First-principles data

- orthorhombic CdTiO3 (Pmc21, No. 26): r²SCAN mass per unit volume 6.242 g/cm^3, mean nearest-neighbour (NN) spacing 1.996 Å, a-axis lattice constant 7.638 Å, b lattice parameter 5.328 Å, length of lattice vector c 5.446 Å, shortest Cd nearest-neighbor distance 2.246 Å; vs experimental value: CdTiO3 (perovskite type, Pnma): density = 6.33 g/cm³ (X-ray cell volume)
- triclinic C6H8N10O10 (P-1, No. 2), pressurized to 3 GPa: HSE06+D3 computed direct gap Eg,dir 3.367 eV
- tetragonal Sc4CoAg3 (P4/mmm, No. 123): AM05 magnetic moment per atom 0.00 μB/atom
- tetragonal HfZrO4 (I41/a, No. 88): MS2 computed band-gap energy 4.61 eV
- CdZnSe2 (P3m1), on the lattice of CdZnS2: r²SCAN mean nearest-neighbour (NN) spacing 2.408 Å, ⟨dNN⟩ (Se site, 4-fold coordination) 2.448 Å
- tetragonal AgHg2GaTe4 (I-42m, No. 121), ε_biax = -2.25% in the (001) plane, all other strains zero: mBEEF elastic strain energy 9.837 meV per atom, average in-plane stress (σxx + σyy)/2 (tensile > 0) -2.301 GPa
- NaLaIn2I6 (R3), -4.5% uniaxial strain along [0001]: SCAN hole effective mass mh* harmonically averaged over directions 1.626 m_0
- monoclinic In4AlAs5 (Cm, No. 8), biaxially strained by -0.75% in the (100) plane: r²SCAN elastic strain energy 1.160 meV per atom, average in-plane stress (σxx + σyy)/2 (tensile > 0) -0.895 GPa
- orthorhombic CdPbBiSb (I212121, No. 24): r²SCAN density of states within about 0.2 eV of the Fermi energy 0.117 states/eV per atom
- AgNCO (Pm): r2SCAN+rVV10 strong-absorption edge at α = 10 × 10⁴ cm⁻¹ 2.999 eV, reflectance at 589 nm 18.91 %, refractive index n (λ = 589 nm) 2.538, optical extinction coefficient at a wavelength of 589 nm 0.041, refractive index n (λ = 193 nm) 1.634, optical extinction coefficient at a wavelength of 193 nm 1.729
- Ba3CoNb2O9 (P-3m1): PBEsol ΔEf -2.78 eV per atom
- orthorhombic FeCo6Pd (Pmm2, No. 25): OFR2 magnetic moment per atom 1.62 μB/atom
- trigonal Ni2In3 (P-3m1, No. 164), uniaxial strain ε = +1.5% along [11-20]: PBEsol+DMFT largest persistent d-electron local moment in the paramagnet 0.035 μB, highest instantaneous on-site magnetic moment of the d electrons 0.955 μB, QP mass enhancement 1.221
- orthorhombic In2CuMnS4 (Amm2, No. 38): r²SCAN computed band-gap energy 0.00 eV
- orthorhombic Sb2O2Se (Immm, No. 71): r²SCAN a-axis lattice constant 3.834 Å, b lattice parameter 4.145 Å, length of lattice vector c 13.04 Å, mass per unit volume 5.680 g/cm^3, mean nearest-neighbour (NN) spacing 2.375 Å, shortest Se–neighbor distance in the first coordination shell 2.872 Å
- monoclinic P4S9 (P21/c, No. 14), uniaxial strain ε = -1% along [100]: r2SCAN+D3(BJ) longest S–neighbour distance in the first coordination sphere 2.117 Å
- tetragonal BaCu2P2 (P4/nmm, No. 129): PET-OMat-S (machine-learned potential) bulk modulus 74 GPa
- trigonal Cd2Al3 (P-3m1, No. 164): WC density of states within about 0.2 eV of the Fermi energy 0.377 states/eV per atom
- orthorhombic Cd2Pb3Sn3S8 (Pmm2, No. 25), uniaxial strain ε = +0.5% along [100]: PBEsol volume 23.4 Å³ per atom
- ZrTaAu8 (Cmmm): RPA@r2SCAN ΔEf -0.14 eV per atom
- monoclinic B3AsSb2 (Cm, No. 8): BEEF-vdW (remark: doubtful: it relaxed to a cell whose proportions differ from the given one's by over 8%) density of states within about 0.2 eV of the Fermi energy 0.126 states/eV per atom
- rhombohedral Ge5S2SeTe2 (R-3m, No. 166): r²SCAN volume 22.8 Å³ per atom
- tetragonal LiAgGa2Se4 (I-4, No. 82): PBEsol computed direct gap Eg,dir 1.221 eV; vs experimental value: Li0.5Ag0.5GaSe2 (alloy, I-42d): band gap = 2.2 eV
- tetragonal Fe4Cd3Ge (P4/mmm, No. 123): PET-OMat-S (machine-learned potential) (remark: without LO-TO splitting) maximum zone-center phonon frequency (no LO-TO splitting) 233 cm⁻¹
- monoclinic Zr2TiPd2Ni2As4 (Pm, No. 6), biaxially strained by -1.5% in the (001) plane: r²SCAN elastic strain energy 5.891 meV per atom, average in-plane stress (σxx + σyy)/2 (tensile > 0) -3.768 GPa
- trigonal Nb4Mo3Ir2 (P-3m1, No. 164): r²SCAN density of states within about 0.2 eV of the Fermi energy 0.831 states/eV per atom
- orthorhombic NbV3Mo2Si2 (Pmm2, No. 25), uniaxial strain ε = +0.5% along [010]: HSE06 volume 13.9 Å³ per atom
- rhombohedral In3Al4AsP6 (R3m, No. 160): PBEsol hole effective mass mh* harmonically averaged over directions 0.228 m_0
- Li3PS4 (I-42m): HSE06 computed direct gap Eg,dir 4.094 eV
- monoclinic AuAlSnSe4 (C2, No. 5), ordered C2 structure: B1WC strong-absorption edge at α = 10 × 10⁴ cm⁻¹ 1.444 eV, reflectance at 589 nm 29.03 %, refractive index n (λ = 589 nm) 3.106, optical extinction coefficient at a wavelength of 589 nm 0.803, refractive index n (λ = 193 nm) 2.125, optical extinction coefficient at a wavelength of 193 nm 2.028
- tetragonal SmMn2Sn2 (I4/mmm, No. 139): r²SCAN (remark: not the ground state) magnetic moment per atom 2.76 μB/atom
- ε-TaN (P-62m, No. 189), [1-100]–[11-20] shear strain: +3.6%: PET-OMAD-S (machine-learned potential) elastic strain energy 6.658 meV per atom, shear stress 5.120 GPa